DFT results

compound  space group  case  functional  remark  calculated band gap [eV]  expt.
cubic InLi2Pd  F-43m  -  PBEsol  -  0.00  -
ZrCrN2  P-3m1  on the lattice of ZrMoN2  r2SCAN  -  0.00  -
monoclinic HfO6Zr2  C2  under uniaxial strain of +2.4% in the [100] direction  PBE0@PBE  doubtful: the pseudopotential, basis or grid may have caused an error  6.87  -
Cu4InBi  P-6m2  -  PBE  -  0.00  -
tetragonal Al2MnTe4  I-42m  applied [001]–[100] shear of +1.8%  HSEsol  -  1.87  -
monoclinic Ag2CuIn3Sn2  Pm  applied [010]–[100] shear of +1.5%  PBE  -  0.00  -
trigonal O3Y2  P-3m1  at the lattice parameters of La2O3  PBEsol  -  3.43  unstrained O3Y2 (Ia-3): band gap 5.6 eV (approximate value)
monoclinic MoS2Se2W  Pm  under uniaxial strain of +4.5% in the [100] direction, other dimensions fixed  PBE  -  0.67  MoS2Se2W (alloy, P63/mmc): optical gap 1.74 eV (nanostructure, UV-Vis absorbance)
monoclinic GeO4PbRb2  C2  at the lattice parameters of Cs2PbGeO4  PBEsol  -  2.62  -
tetragonal InLiO2  -  -  WC  -  1.91  band gap 4.0 eV (tetragonal, powder, UV-vis diffuse reflectance)
monoclinic Co6Pd  C2/m  -1% isotropic strain within the (100) plane  PBEsol  -  0.00  -
rutile-type O2W  -  -  PBE+U  -  0.00  -